Simulation summary

HSE06 hybrid DFT gives orthorhombic BaBiO₂Br [Cmcm, No. 63] an E_f of -1.99 eV/atom.
r²SCAN+rVV10 predicts that hexagonal KZnP [P6₃/mmc, No. 194] has a bulk modulus B0 of 44 GPa.
a learned potential, which relaxed it where DFT didn't predicts that tetragonal YMn₂P₂ [I4/mmm, No. 139] has a MLIP equilibrium volume V0 of 14.44 A^3/atom, a formation energy from geometry optimization with a machine learning interatomic potential alone of -0.942 eV/atom and a distance to the convex hull for the structure optimised solely with a machine-learnt potential of 120 meV atom⁻¹.
r2SCAN meta-GGA predicts that rhombohedral LaF₃ [R3̄c, No. 167] has a theoretical band gap of 6.49 eV. Measurements on LaF3 (P-3c1) find a band gap of 9.7 eV.
r²SCAN+U+rVV10 gives Mn2Ge3O8 [C2/m] a net spin moment of 0.00 μB per atom.
HSE06 hybrid DFT predicts that monoclinic HgIBr [P2₁, No. 4] has a theoretical direct band gap of 2.90 eV. In the lab, HgIBr (alloy, Cmc21) shows a band gap of 2.7 eV (approximate absorption edge from UV-vis diffuse reflectance).
HSE06 hybrid DFT predicts that hexagonal Cs₃KO [P6₃/mmc, No. 194] has a theoretical band gap of 0.00 eV.
GGA-PBE gives orthorhombic Sc₃FeC₄ [Immm, No. 71] a mass density of 4.45 g/cm³, an energy relative to competing phases of -80 meV atom⁻¹, an energy of cohesion of 6.54 eV/atom and a DOS at the Fermi level of 0.31 per eV per atom.
GGA-PBE gives NaNbO3 [Pm-3m] a theoretical direct band gap of 2.41 eV. When NaNbO3 (Pbcm) is measured, the smallest direct gap is 4.45 eV (295 K, spectroscopic ellipsometry).
HSE06 hybrid DFT predicts that Ba2HgCdTe4 [I-42m] has an atomic volume of 33.6 A^3/atom.
r2SCAN meta-GGA predicts that trigonal NaVWO₆ [P3̄, No. 147] has a net spin moment of 0.00 μB per atom.
r²SCAN+U predicts that monoclinic LiCoAlO₄ [C2/c, No. 15] has an E_f of -2.15 eV/atom.
r²SCAN+rVV10 gives Li3Ti3Cl14 [P1] (remark: the magnetic order is undecided) a largest atom-resolved magnetic moment of 0.74 Bohr magnetons, a magnetization of 0.02 T and a FM stabilisation energy against the most favourable competing order of 0.0 meV per magnetic atom.
GGA-PBE gives calcite-type ScBO₃ a theoretical band gap of 4.17 eV.
r²SCAN+rVV10 gives tetragonal ordered K₁.₅Na₀.₅WTcO₆ [I4̄2d, No. 122] a hole effective mass in the lightest direction of 0.52 m₀, a largest principal effective mass of holes of 7.41 m₀, a valence-band DOS effective mass of 9.27 m₀, a separation ΔE between the top valence band and the next lower band at the hole band edge of 0.00 eV, a minimum splitting between the top two valence bands near the VBM of 0.00 eV and a splitting between the spin-up and spin-down valence band maxima of 0.00 eV.
r2SCAN meta-GGA gives rhombohedral InF₃ [R3̄c, No. 167] an atomic volume of 14.8 A^3/atom. Experiment gives it a volume of 15.19 Å³/atom (diffraction).
HSE06 hybrid DFT predicts that monoclinic Rb₃Sc₃Sn₂Se₁₀ [C2/m, No. 12] has a theoretical band gap of 1.19 eV.
r2SCAN meta-GGA predicts that Fe2TaTe4 [P-42m] has a mass density of 6.02 g/cm³, an energy relative to competing phases of 80 meV atom⁻¹, an energy of cohesion of 3.96 eV/atom and a DOS at the Fermi level of 0.60 per eV per atom.
r2SCAN meta-GGA predicts that tetragonal K₃PtH₅ [P4/mbm, No. 127] has a mass density of 3.41 g/cm³, an energy relative to competing phases of 4 meV atom⁻¹ and an energy of cohesion of 2.65 eV/atom.
r2SCAN meta-GGA gives orthorhombic GdHfSn [Pnma, No. 62] a theoretical band gap of 0.00 eV.
r2SCAN meta-GGA gives tetragonal Na₂ZnH₄ [I4̄2d, No. 122] a net spin moment of 0.00 μB per atom.
GGA-PBE predicts that orthorhombic Bi₄Ti₃O₁₂ [Fmm2, No. 42] has an atomic volume of 13.7 A^3/atom. In the lab, Bi4Ti3O12 (Fmmm) shows a volume of 12.97 Å³/atom (diffraction).
GGA-PBE gives cubic CsCrCl₃ [Pm3̄m, No. 221] a mass density of 3.69 g/cm³, an energy relative to competing phases of 82 meV atom⁻¹, an energy of cohesion of 3.26 eV/atom and a DOS at the Fermi level of 0.19 per eV per atom.
r2SCAN meta-GGA predicts that orthorhombic Mn₃Rh [Cmcm, No. 63] has an E_f of -0.31 eV/atom.